Calculated properties

According to r²SCAN + SOC, BLaPt2 in P6_222, no. 180 (remark: The undoped crystal's own electrons and holes change the coefficient by 10 μV/K or more up to 10²¹ per cm³ at 300 K, up to 10²¹ at 600 K and up to 10²¹ at 900 K, and the second set's often at heavier doping and lower temperature too. Those values, of which some even have their sign reversed, hang on the overlap, and on giving electrons and holes the same relaxation time. r2SCAN can close a real gap. HSE06 gives these bands no gap) has an intrinsic carrier density at room temperature of 1.4e+21 cm^-3, an intrinsic carrier density at 600 K of 1.5e+21 cm^-3 and an intrinsic carrier density at 900 K of 1.6e+21 cm^-3. According to r²SCAN+rVV10, AsBa2GaO in P2_1/m, no. 11 (absolute temperature 300 K) has a lattice thermal conductivity of 1.6 W/mK, a monoisotopic lattice thermal conductivity of 1.6 W/mK, a lattice thermal conductivity at a grain size of 100 nm of 1.3 W/mK, a thermal diffusivity of the lattice of 1.1 mm²/s, a constant-volume volumetric heat capacity ρc_v of 1.45 MJ/(m³ K) and an anharmonic phonon linewidth as a percentage of phonon frequency (weighted by heat capacity) of 2.7. At the r²SCAN + SOC level, electrons in Th(NO3)2(OH)2·2H2O in C2/c (remark: The electrons are so heavy that they may hop rather than move in bands, which the calculation assumes) shows a Seebeck coefficient (1e+18 cm⁻³ doping, 300 K) of -700 μV/K, a Seebeck coefficient (1e+19 cm⁻³ doping, 300 K) of -501 μV/K, a Seebeck coefficient (1e+20 cm⁻³ doping, 300 K) of -304 μV/K and a Seebeck coefficient (1e+21 cm⁻³ doping, 300 K) of -110 μV/K. At the r2SCAN level, CaO4Zn3 in Cm, no. 8 (absolute temperature 300 K) shows a κL along a in a single 100 nm grain of 7.0 W/mK, an intragrain lattice thermal conductivity along b for a grain size of 100 nm of 9.3 W/mK and a c-axis lattice thermal conductivity of a single 100 nm grain of 5.5 W/mK. At the r²SCAN+U level, NiPdF6 in R-3 (remark: without LO-TO splitting) shows a highest Γ-point phonon frequency of 577 cm⁻¹. According to PBEsol + SOC, MgCu2-type Pt2Sr has a temperature coefficient of resistivity at room temperature of 0.35 % per K, an electrical resistivity at 77 K of 6.3 uOhm cm, an electrical resistivity ρ at room temperature of a 8 nm wire oriented along the most favourable of the three axes of 52 uOhm cm, a current-weighted electron mean free path at room temperature of 5.6 nm, a Drude relaxation time at room temperature of 9.7 fs and an electronic thermal conductivity from the Wiedemann–Franz law at room temperature of 24 W/mK. According to r²SCAN+rVV10, AsBa2Ca2OSb in I4mm, no. 107 (absolute temperature 600 K) has a frequency below which phonons contribute 50% of κL in 100 nm grains of 53 cm⁻¹ and a frequency below which phonons contribute 90% of κL in 100 nm grains of 212 cm⁻¹. At the r²SCAN+U level, BaV3O8 in P21/m shows a centroid of the Ba-projected phonon DOS of 76 cm⁻¹, a centroid of the V-projected phonon DOS of 386 cm⁻¹ and a centroid of the O-projected phonon DOS of 422 cm⁻¹. At the r²SCAN+rVV10 and r²SCAN level, Ag2Al2Te3S in C2 shows an electron Fröhlich parameter αe of 0.304, an electron polaron binding energy Ep of 9.6 meV, an electron polaron effective mass of 0.19 m₀, a Fröhlich polaron coupling constant for holes of 0.501, a hole polaron binding energy of 16 meV and a m* (hole polaron) of 0.43 m₀. According to r²SCAN+U and HSE06, CoMn2O9Sr4 in P1, no. 1 (remark: signs depend on the cell's orientation) has a piezoelectric strain tensor component d31 of 0.1 pC/N, a piezoelectric strain tensor component d32 of 0.4 pC/N, a piezoelectric strain tensor component d33 of -0.3 pC/N, a piezoelectric strain tensor component d34 of -2.0 pC/N, a piezoelectric strain tensor component d35 of -0.5 pC/N and a piezoelectric strain tensor component d36 of 0.1 pC/N. At the r²SCAN + SOC level, electrons in CsYbBr3 in Pm-3m (remark: The undoped crystal's own electrons and holes change the coefficient by 10 μV/K or more up to 10¹⁹ per cm³ at 600 K and up to 10¹⁹ at 900 K, and the second set's often at heavier doping and lower temperature too. Those values hang on the gap, and on giving electrons and holes the same relaxation time. r2SCAN usually makes a gap too narrow. HSE06 gives these bands a gap of 2.36 eV) shows a Seebeck coefficient (1e+18 cm⁻³ doping, 900 K) of -253 μV/K, a Seebeck coefficient (1e+19 cm⁻³ doping, 900 K) of -247 μV/K, a Seebeck coefficient (1e+20 cm⁻³ doping, 900 K) of -198 μV/K and a Seebeck coefficient (1e+21 cm⁻³ doping, 900 K) of -118 μV/K. In the lab, BaGe4O9 (P321) shows a refractive index of 1.797 (at 589 nm, in the basal plane, polarizing microscope) and a refractive index of 1.783 (at 589 nm, along c, polarizing microscope). At the r2SCAN level, BaGe4O9 (barium tetragermanate) in P321, no. 150 shows an ordinary refractive index of 1.807 and a refractive index for polarisation parallel to the c-axis of 1.787. At the r2SCAN level, 2H-copper indium oxide shows a vibrational Helmholtz free energy at 50 K of 57 meV/atom, a vibrational Helmholtz free energy at 100 K of 55 meV/atom, a vibrational Helmholtz free energy at 200 K of 42 meV/atom, a vibrational Helmholtz free energy at 298 K of 21 meV/atom, a vibrational Helmholtz free energy at 600 K of -80 meV/atom and a vibrational Helmholtz free energy at 1000 K of -271 meV/atom. According to r2SCAN, TeOF2 in P21 has an elastic stiffness constant C11 of 39.5 GPa, an elastic stiffness constant C12 of 15.6 GPa, an elastic stiffness constant C13 of 12.3 GPa, an elastic stiffness constant C22 of 26.7 GPa, an elastic stiffness constant C23 of 14.8 GPa and an elastic stiffness constant C33 of 41.5 GPa. According to r2SCAN, Ca6AlN5 in P63/mcm has a cell volume per atom of 17.3 Å³ per atom. At the HSE06 level, Fe2K2O5Rb4 in C2/m, no. 12 shows an electronic part of the relative permittivity (εel) of 3.05, a refractive index (RI) of 1.75, a Δn of 0.064, an optical reflectivity at photon energies below Eg of 0.074 and an electronic polarizability of 27.0 Å³ per formula unit. At the r²SCAN+rVV10 and r²SCAN level, BaSb2Sr2 in P-3m1, no. 164 shows a strongest infrared line wavenumber of 134 cm⁻¹, an integrated molar absorption coefficient of the strongest IR band of 422 km/mol, a combined IR intensity of all vibrational modes of 823 km/mol and a highest infrared-active longitudinal optical mode frequency of 162 cm⁻¹. At the r2SCAN level, Be2CuGaSe4 in I-42m, no. 121 (absolute temperature 600 K) shows a median mean free path of heat-carrying phonons of 72 nm, a v_median of heat-carrying phonons of 2.5 km s⁻¹ and a median phonon lifetime (heat-carrying modes) of 25 ps. According to r2SCAN, Ir2S3 (diiridium trisulfide) in R-3c, no. 167 has an electron Fröhlich parameter αe of 0.056, an electron polaron binding energy Ep of 2.6 meV, an electron polaron effective mass of 1.2 m₀ and a mean polar LO phonon energy of 46 meV. At the r2SCAN level, SSeZn2 in P3m1, no. 156 (remark: without LO-TO splitting) shows a highest Γ-point phonon frequency of 302 cm⁻¹. According to r2SCAN, MnS5Sr2Zr in Cmc2_1, no. 36 (absolute temperature 600 K) has a phonon frequency at which cumulative κ_lat reaches 50% of the total of 42 cm⁻¹ and a phonon frequency at which cumulative κ_lat reaches 90% of the total of 151 cm⁻¹. At the r²SCAN + SOC level, holes in C10H24BrN2NaO5 in C2 (remark: The holes are so heavy that they may hop rather than move in bands, which the calculation assumes) shows a Seebeck coefficient (1e+18 cm⁻³ doping, 900 K) of 810 μV/K, a Seebeck coefficient (1e+19 cm⁻³ doping, 900 K) of 612 μV/K, a Seebeck coefficient (1e+20 cm⁻³ doping, 900 K) of 413 μV/K and a Seebeck coefficient (1e+21 cm⁻³ doping, 900 K) of 210 μV/K. According to r2SCAN, TaGe in P213 has a phonon energy ħω below which 50% of the resistivity ρ(77 K) arises of 14 meV. According to r²SCAN + SOC, free carriers (electrons) in CdHgO2 in C2/m, no. 12 (remark: The undoped crystal's own electrons and holes change the coefficient by 10 μV/K or more up to 10¹⁸ per cm³ at 900 K, and the second set's often at heavier doping and lower temperature too. Those values hang on the gap, and on giving electrons and holes the same relaxation time. r2SCAN usually makes a gap too narrow. HSE06 gives these bands a gap of 1.97 eV) has a Seebeck coefficient (1e+18 cm⁻³ doping, 600 K) of -467 μV/K, a Seebeck coefficient (1e+19 cm⁻³ doping, 600 K) of -272 μV/K and a Seebeck coefficient (1e+20 cm⁻³ doping, 600 K) of -106 μV/K. At the r²SCAN+U and HSE06 level, CoO8P2Sr in C2/m, no. 12 shows a static k value of 12.9. According to r2SCAN, Ga2NiTb in Cmcm, no. 63 has an avg. on-site spring constant k of Tb of 117 N/m, an avg. on-site spring constant k of Ni of 117 N/m and an avg. on-site spring constant k of Ga of 109 N/m. According to r2SCAN, CrN3Sr2 in P-1, no. 2 (absolute temperature 600 K) has a phonon thermal conductivity along the a axis of 1.7 W/mK, a lattice thermal conductivity along [010] of 2.3 W/mK and a lattice part of the thermal conductivity along c of 2.5 W/mK. According to r2SCAN, Ti2Pd3 in Cmcm has a phonon energy ħω below which 50% of the resistivity ρ(77 K) arises of 9.3 meV. According to r2SCAN, NdSeF in P4/nmm has a cell volume per atom of 19.5 Å³ per atom. According to r²SCAN+U, K2MnO7V2 in P-42_1m, no. 113 has a cell volume per atom of 17.1 Å³ per atom. At the r2SCAN level, CaTiTeO6 in P312 (at 600 K) shows a phonon frequency at which cumulative κ_lat reaches 50% of the total of 78 cm⁻¹ and a phonon frequency at which cumulative κ_lat reaches 90% of the total of 214 cm⁻¹. According to r2SCAN, linnaeite (cobalt(II,III) sulfide) (absolute temperature 300 K) has a lattice thermal conductivity of 35 W/mK, a monoisotopic lattice thermal conductivity of 36 W/mK, a lattice thermal conductivity at a grain size of 100 nm of 14 W/mK, a thermal diffusivity of the lattice of 15 mm²/s, a constant-volume volumetric heat capacity ρc_v of 2.36 MJ/(m³ K) and an anharmonic phonon linewidth as a percentage of phonon frequency (weighted by heat capacity) of 0.39.